First-principles data

Compound	Space group	Case	Theory	Remark	Maximum zone-center phonon frequency (no LO-TO splitting) [cm⁻¹]	experimental value
LaPt2Ag3	P6/mmm	-	HSE06 hybrid DFT	without LO-TO splitting	245	-
GaAlN₂	#129	+1.5% shear strain between [110] and [001]	r2SCAN meta-GGA	without LO-TO splitting	752	-
V3Nb3Pt2	Pmm2	-	DFT (PBEsol)	without LO-TO splitting	308	-
hexagonal Pd2Ge	P-62m	+3% biaxial strain in the (0001) plane, other dimensions held	SevenNet-l3i5 (machine-learned potential)	without LO-TO splitting	177	-
Ti₂CN₄	#164	-	DFT (PBEsol)	without LO-TO splitting	2109	-
stannite CuMn₂InSe₄	-	-2.25% biaxial strain in the (001) plane	r2SCAN meta-GGA	without LO-TO splitting	234	-
SrNiF₆	#148	-	r2SCAN meta-GGA	without LO-TO splitting	653	-
Ba₂CuSe₃	#71	-	DFT (PBEsol)	without LO-TO splitting	240	-
Nb2WO8	Cm	-	MACE-MPA-0 (machine-learned potential)	without LO-TO splitting	882	-
CGe₂Si₂	#160	-	r2SCAN meta-GGA	without LO-TO splitting	728	-
In₂Al₂N₃As	#25	-	r2SCAN meta-GGA	without LO-TO splitting	613	-
Sr5MgS6	C2/m	-2.4% uniaxial strain along [010]	PET-OMat-S (machine-learned potential)	without LO-TO splitting	261	-
CaClI	#12	at 1 GPa	rVV10	without LO-TO splitting	245	-
TiPdCuIn	#216	-	HSE06 hybrid DFT	without LO-TO splitting	209	-
In₂Ga₂S₃Se	#8	+3% biaxial strain in the (100) plane	HSE06+D3(BJ)	without LO-TO splitting	334	-
ScCdAu₄	#216	-	HSE06 hybrid DFT	without LO-TO splitting	231	-
rock-salt YN	#225	-3% uniaxial strain along [001]	PET-OMAD-S (machine-learned potential)	without LO-TO splitting	340	-
ZrScRh₁₀	#12	-2.25% uniaxial strain along [100]	PET-OMAD-S (machine-learned potential)	without LO-TO splitting	263	-
CsCa₄As₃	#123	-	r2SCAN meta-GGA	without LO-TO splitting	244	-
HfNbInC	#164	-	HSE06 hybrid DFT	without LO-TO splitting	636	-
WO₃	#60	-	r2SCAN meta-GGA	without LO-TO splitting	1077	-
Cd2ZnSeTe2	P3m1	-	r2SCAN meta-GGA	without LO-TO splitting	210	-
3R β-CuCNS	R3m	+2% uniaxial strain along [11-20]	DFT (PBEsol)	without LO-TO splitting	2161	unstrained CuCNS (3-layer polytype, R3m): highest zone-centre phonon 2173 cm⁻¹ (powder, Raman)
anti-ThCr2Si2-type La₂BiO₂	-	+0.8% biaxial strain in the (001) plane	SevenNet-l3i5 (machine-learned potential)	without LO-TO splitting	402	-